With PBE+D3(BJ), we obtain for the Sn2GeSi (11-20) surface (R3m, No. 160) (4.2 Å thick hydrogen-passivated film) an electron affinity χ of 3.01 eV.
With DFT (PBEsol), we obtain for the Hf2RuNi (110) surface (P4/mmm, No. 123) (8.9 Å slab) a surface energy γ of 2.00 J/m2.
With PBE+D3(BJ), we obtain for the neutral point defect Li_i in 2H-molybdenum(IV) selenide (Mo-rich limit, 24-atom supercell) a defect formation energy of -0.40 eV.
With DFT (PBEsol), we obtain for the Mo2GeSi3 (010) surface (Amm2, No. 38) (6.8 Å slab) a D(E) averaged from about 0.2 eV below to about 0.2 eV above E_F of 0.625 states/eV per atom.
Calculations on Cs2NF (Imm2, No. 44) with PET-MAD-S 1.6 (machine-learned potential) (remark: without LO-TO splitting) yield a highest-frequency Γ mode without LO–TO splitting of 240 1/cm.
Calculations on Bi5SbTe5Se (P3m1, No. 156) with HSE06+D3(BJ) (remark: doubtful: it includes the strain energy of another functional's geometry) yield a ΔH_mix relative to Bi6Te5Se (P3m1) and Sb6Te5Se (P3m1) of 8.601 meV per atom.
Calculations on a sheet of Ge2SSe (P21/m) (4 layers) with HSE06@PBE yield a calculated band-gap energy of 1.60 eV. In the lab, bulk Ge2SSe (alloy, Pnma) shows a band gap of 1.28 eV (optical absorption).
Calculations on the CoAl6 (001) surface (C2/m, No. 12) (6.3 Å slab) with optB88-vdW yield a WF of 4.24 eV.
With DFT (PBE), we obtain for the Fe2CoMn (110) surface (P4/mmm, No. 123) (7.8 Å slab) a WF of 4.77 eV.
With DFT (PBE), we obtain for the cotunnite-type calcium dihydride (010) surface (7.1 Å slab) a calculated band-gap energy of 3.12 eV.
Calculations on Pt2GeSi (Pmn21) with DFT-LDA yield a D(E) averaged from about 0.2 eV below to about 0.2 eV above E_F of 0.243 states/eV per atom.
Calculations on Mo2V2Se3Te5 (Pm) with PBE+D3(BJ) yield a ΔE_f of -0.38 eV per atom.